First-principles data

Al$_2$GaN$_4$Sc (Cmmm, orthorhombic), biaxially strained by +2% in the (100) plane by HSE06+BSE => index of refraction n at a wavelength of 589 nm accounting for electron-hole attraction 2.620
Al$_2$MgO$_4$ (Cmcm, orthorhombic), uniaxial strain ε = +0.75% along [100] by PBEsol => atomic volume 8.6 Å3/atom [measured: unstrained Al2MgO4 (Fd-3m): volume = 9.42 Å³/atom (diffraction)]